Computed values

Q: What does r²SCAN, from the Fermi surface give for hexagonal tungsten bronze RbW3O9 [P6/mmm]?
A: The direction-averaged plasma frequency is 3.58 eV.

Q: What does r2SCAN meta-GGA give for LiSnN [P63mc]?
A: The formation energy is -0.24 eV per atom.

Task: estimate the DFT (PBE) result for BaPdAg [P2_13].
Answer: mass per unit volume 6.47 g/cm^3, energy relative to competing phases 130 meV/atom, E_coh 3.04 eV per atom and DOS at the Fermi level 0.28 per eV per atom

Measurements on YOs2 (hexagonal Laves C14, MgZn2-type, P63/mmc) find an electron–phonon coupling constant of 0.63 (by McMillan's formula, heat capacity with McMillan inversion).
Task: estimate the linear response in PBEsol result for YOs2 [Fd-3m].
Answer: EPC constant λ 1.13